Simulation summary

compound; symmetry; theory; remark; formation energy [eV/atom]; lab value
ordered In2.5Ga0.5S4; #82; r2SCAN+D3(BJ)-ATM; -; -0.72; -
molybdenum phosphide; #194; MS1; -; -0.50; -
Al2Y6N; #225; HSE; doubtful: it includes the strain energy of another functional's geometry; -0.63; -
Cu2TeCl6; #148; RPA@r2SCAN; -; -0.59; -
AuLi2As; #63; HSE; doubtful: it includes the strain energy of another functional's geometry; -0.63; -
Co2NbB4; #71; optB88-vdW; -; -0.50; -
Pt6SrB2; #191; SevenNet-0 (machine-learned potential); -; -0.51; -
AgMn2InTe4; I-42m; HSE; -; -0.57; -
Zn3PbSe2STe; #8; PBEsol+D3; doubtful: it includes the strain energy of another functional's geometry; -0.46; -
AgCu2AlS4; I-42m; HSE; doubtful: it includes the strain energy of another functional's geometry; -0.44; -
Ga2Al5P4Sb3; R3m; HSE; -; -0.42; -
GaLaTe2; #26; PET-OMat-S (machine-learned potential); -; -1.13; -
Be4Li2NaKP4; #12; optB88-vdW; doubtful: it includes the strain energy of another functional's geometry; -0.60; -
InAl3PAsSb2; #38; r²SCAN; -; -0.38; -
YB2; I4/mmm; r²SCAN; -; 0.29; -
SnZnK2SeTe3; #8; MACE-MPA-0 (machine-learned potential); -; -0.65; -
HfRaO3; #221; LDA; -; -3.74; -
CuInSiSe4; I-4; TPSS; -; -0.42; -
NbAlSrBaO6; #216; GGA-PBEsol; -; -3.08; -
Ag4ScY; #12; r²SCAN; -; -0.31; -
TaTlBa2O6; #225; LAK; -; -2.73; -
AgSiAs; #160; GGA-PBEsol; -; 0.12; -
MnHgSeTe; Cm; GGA-PBEsol; -; -0.11; -
AlCuNi2; #47; GGA-PBEsol; -; -0.37; AlCuNi2 (alloy, Pm-3m): formation enthalpy = -155.6 kJ/mol, or -0.4032 eV/atom (high-temperature direct reaction calorimetry)